First-principles data

Within DFT (LDA), Li3N (P6/mmm) (+1.2% biaxial strain in the (0001) plane) is found to have a harmonic mean of the directional hole effective masses of 1.332 m_e. Sn2Pb2SSe3 (P3m1) (at 3 GPa) was studied in DFT (LDA), where its harmonic mean of the directional hole effective masses equals 0.165 m_e. Ba$_{3}$Cu$_{4}$Sb$_{4}$ (C2/m, monoclinic) (under 4 GPa pressure) was studied in DFT (r2SCAN), where its a equals 26.40 Å, its b equals 4.526 Å, its c lattice constant equals 4.686 Å, its ρ$_{calc}$ equals 6.945 g/cm3, its ⟨d$_{NN}$⟩ equals 2.783 Å and its shortest Sb nearest-neighbour distance equals 2.532 Å. gallium vanadate (C2/m, monoclinic) was studied in DFT-PBEsol, where its formation enthalpy equals -2.19 eV/atom. Within DFT (r2SCAN), PtLi7 (Fm-3m) is found to have an a of 7.913 Å, a ρ$_{calc}$ of 3.266 g/cm3, a ⟨d$_{NN}$⟩ of 2.798 Å, a shortest Li nearest-neighbour distance of 2.798 Å and a d$_{max}$ from Li to its first coordination shell of 2.798 Å. Pd10AlGaAs2 (I4/mmm) was studied in BEEF-vdW, where its formation enthalpy equals -0.50 eV/atom. BaIrRh2In4 (R-3m) (+3% biaxial strain in the (11-20) plane) was studied in hybrid DFT (HSE06), where its density of states within about 0.2 eV of the Fermi energy equals 0.425 states/eV per atom, its total energy per atom referenced to zero strain equals 15.09 meV per atom and its average in-plane stress (tensile positive) equals 3.351 GPa. Mo$_{3}$AlC$_{2}$ MAX phase was studied in LDA (VWN), where its density of states within about 0.4 eV of the Fermi energy equals 0.720 states/eV per atom. Ni$_{5}$Li$_{2}$Sn (I4/mmm, tetragonal) was studied in DFT-PBEsol, where its calculated E$_{g}$ equals 0.00 eV. alpha-CF4 (C2/c) (at 2 GPa) was studied in rVV10 (remark: doubtful: two programs disagree under rVV10), where its mean atomic volume equals 10.8 A^3/atom. Experiment gives CF4 (C2/c) at ambient pressure a volume of 13.28 Å³/atom (diffraction). TaNbN2 (P-3m1) (+0.75% biaxial strain in the (11-20) plane) was studied in DFT (r2SCAN), where its a equals 2.931 Å, its c lattice constant equals 5.912 Å, its ρ$_{calc}$ equals 11.47 g/cm3, its ⟨d$_{NN}$⟩ equals 2.230 Å, its shortest Nb nearest-neighbour distance equals 2.263 Å and its d$_{max}$ from Nb to its first coordination shell equals 2.268 Å. VS2H (R3m) (+1% uniaxial strain along [1-100]) was studied in r²SCAN-L, where its harmonic mean of the directional hole effective masses equals 1.660 m_e. magnesium zirconate (P4mm, tetragonal) (in the MgTiO$_{3}$ lattice) was studied in DFT (r2SCAN), where its ⟨d$_{NN}$⟩ equals 1.972 Å and its average Zr-site bond length (5 nearest neighbors) equals 1.975 Å. Hf5TaVC3 (P3m1) was studied in PET-OMat-S (machine-learned potential), where its mean atomic volume equals 16.2 A^3/atom. Y$_{2}$MnCu$_{4}$As$_{3}$ (P$\bar{4}$m2, tetragonal) was studied in DFT-PBEsol, where its ρ$_{calc}$ equals 7.294 g/cm3, its ⟨d$_{NN}$⟩ equals 2.508 Å, its a equals 3.918 Å, its c lattice constant equals 10.55 Å and its average distance from the Cu site to the atoms in its nearest-neighbour shell equals 2.439 Å. HfZrGeSe$_{6}$ (P3m1, trigonal) was studied in hybrid DFT (HSE06), where its calculated E$_{g}$ equals 0.00 eV. MgScS$_{2}$ (R$\bar{3}$m, rhombohedral) was studied in DFT (r2SCAN), where its incompressibility equals 90 GPa. Within r²SCAN+D3(BJ), VSnSe$_{2}$Te$_{2}$ (P2/m, monoclinic) (remark: not the ground state; doubtful: it relaxed to a cell whose proportions differ from the given one's by over 8%) is found to have a formation enthalpy of -0.41 eV/atom. Ti$_{6}$NiAl (Pm$\bar{3}$, cubic) (biaxially strained by -1% in the (001) plane) was studied in hybrid DFT (HSE06), where its calculated E$_{g}$ equals 0.00 eV. Sc$_{2}$AlSe (R3m, rhombohedral) was studied in PET-MAD-S 1.6 (machine-learned potential), where its incompressibility equals 74 GPa. Within hybrid DFT (HSE06), Sr$_{2}$MnZnO$_{2}$SeS (P3m1, trigonal) is found to have a calculated E$_{g}$ of 2.11 eV. Ba$_{2}$SbAsO$_{6}$ (Cm, monoclinic) was studied in B3PW91, where its calculated lowest direct bandgap equals 2.158 eV and its median energy of optical excitations equals 8.588 eV. Within DFT (r2SCAN), SnCdS2 (P-3m1) is found to have a mean atomic volume of 22.8 A^3/atom. Within AM05, K$_{3}$LuH$_{2}$F$_{4}$ (C2/m, monoclinic) (remark: doubtful: it includes the strain energy of another functional's geometry) is found to have a formation enthalpy of -2.25 eV/atom. Within DFT-PBEsol, Cr7Ge (I4/mmm) (remark: doubtful) is found to have a calculated E$_{g}$ of 0.00 eV. Na2HgMnCl6 (R3) (spins ferromagnetic) was studied in hybrid DFT (HSE06), where its magnetization M equals 0.50 Bohr magnetons per atom. Within hybrid DFT (HSE06), Mg$_{2}$GeSe$_{4}$ (Fd$\bar{3}$m, cubic) is found to have a calculated lowest direct bandgap of 0.185 eV. Experiment gives Mg2GeSe4 (orthorhombic, Pnma) a band gap of 2.02 eV (single crystal). CoNi3 (P-6m2) (+1.5% biaxial strain in the (0001) plane, other dimensions held) was studied in DFT (r2SCAN), where its calculated E$_{g}$ equals 0.00 eV. Within DFT (LDA), C$_{6}$H$_{12}$O$_{6}$Re$_{2}$S$_{2}$ (P$\bar{1}$, triclinic) is found to have a harmonic mean of the directional hole effective masses of 2.808 m_e. TiFeSn (P63/mmc) was studied in DFT-PBEsol, where its density of states within about 0.2 eV of the Fermi energy equals 0.939 states/eV per atom. Within SevenNet-l3i5 (machine-learned potential), K$_{4}$NiPtSe$_{4}$ (Cm, monoclinic) is found to have a lowest optical-branch frequency at the BZ center (negative for an imaginary mode) of 18.40 cm-1. Ta4Os2NiPdSn4 (I-4) (+3% biaxial strain in the (001) plane) was studied in hybrid DFT (HSE06) (remark: doubtful), where its CBM effective mass equals 0.75 m_e.